DFT results

Compound & Space group & Case & Theory & Cell volume per atom [Å³/atom] & expt. \\
\hline
In4GaAs2Bi3 & I-4m2 & - & GGA-PBE & 34.3 & - \\
Ba2SrTi3O9 & Amm2 & under uniaxial strain of -1.5% in the [100] direction & MACE-MPA-0 (machine-learned potential) & 13.1 & - \\
cubic lanthanum aluminium oxide & Pm-3m & at p = 9 GPa & LDA & 10.1 & LaAlO3 (Pm-3m) at ambient pressure: volume 11.08 Å³/atom (diffraction) \\
cesium thallium trichloride & Fm-3m & - & r²SCAN & 34.8 & - \\
Cu2PbO2 & C2/c & -2.25% biaxial strain parallel to (001) & GGA-PBE & 15.3 & unstrained Cu2PbO2 (C2/c): volume 15.08 Å³/atom (diffraction) \\
Cu3TaAs2I2 & Cmm2 & -0.75% biaxial strain parallel to (010) & GGA-PBEsol & 23.6 & - \\
tungsten mononitride & P63mc & under uniaxial strain of +2% in the [0001] direction & GGA-PBEsol & 10.1 & unstrained WN (P-6m2): volume 10.23 Å³/atom (diffraction) \\
TiWAl & P-6m2 & - & PW91 & 16.0 & - \\
Ta2V3CN4 & Amm2 & - & GGA-PBEsol & 9.4 & - \\
InGaO3 & P63/mmc & +0.8% biaxial strain in the (0001) plane & PET-MAD-S 1.6 (machine-learned potential) & 11.6 & unstrained InGaO3 (P63/mmc): volume 11.42 Å³/atom (diffraction) \\
RuCuAl4 & I422 & - & optB88-vdW & 15.8 & - \\
NbW2MoSe8 & Pmm2 & under uniaxial strain of +2% in the [001] direction & rev-vdW-DF2 & 21.1 & - \\